| Formula | Space group | Case | measured | Functional | Remark | Highest phonon wavenumber at q = 0 (without LO–TO splitting) [cm⁻¹] |
|---|---|---|---|---|---|---|
| CuMg2Ge | F-43m | - | - | DFT-PBE | without LO-TO splitting | 265 |
| ordered CdTe0.25S0.75 | P-43m | uniaxial [111] strain of +1.6% | - | Stillinger-Weber (force field) | without LO-TO splitting | 364 |
| CuMgNF | P3m1 | - | - | SevenNet-0 (machine-learned potential) | without LO-TO splitting | 737 |
| Co4GaGe3 | Pmc21 | - | - | PET-OMat-S (machine-learned potential) | without LO-TO splitting | 326 |
| β-germanium(IV) nitride | P6_3/m | P63/m symmetry prior to optimization | Ge3N4 (Fd-3m): highest zone-centre phonon 856 cm⁻¹ (powder, Raman spectroscopy) | DFT-PBE | without LO-TO splitting | 866 |
| rhombohedral KAsF6 | R-3 | +3% uniaxial strain along [11-20], other dimensions held | unstrained KAsF6 (R-3): highest zone-centre phonon 703 cm⁻¹ (powder, infrared absorption) | DFT-PBE | without LO-TO splitting | 639 |
| zirconium diselenide | Fm-3m | - | - | SevenNet-l3i5 (machine-learned potential) | without LO-TO splitting | 155 |
| wurtzite InP | P63mc | at 1.5 GPa | InP (F-43m): highest zone-centre phonon 304 cm⁻¹ (at room temperature, by Raman scattering, on a single crystal) | DFT-PBE | without LO-TO splitting | 324 |
| ZB indium(III) arsenide | - | uniaxial [111] strain of -0.75% | unstrained InAs (F-43m): highest zone-centre phonon 221.8 cm⁻¹ (polycrystal, 295 K, micro-Raman) | DFT-PBEsol | without LO-TO splitting | 210 |
| ordered In0.5Ga0.5N | P-4m2 | under biaxial strain of -0.5% in the (001) plane | - | r²SCAN+D4 | without LO-TO splitting | 643 |
| ordered Ga0.5Al0.5 | R-3m | under biaxial strain of -3% in the (0001) plane | - | PET-OMAD-S (machine-learned potential) | without LO-TO splitting | 237 |
| Sn2CGe | P-4m2 | at p = 2 GPa | - | PET-OMat-S (machine-learned potential) | without LO-TO splitting | 463 |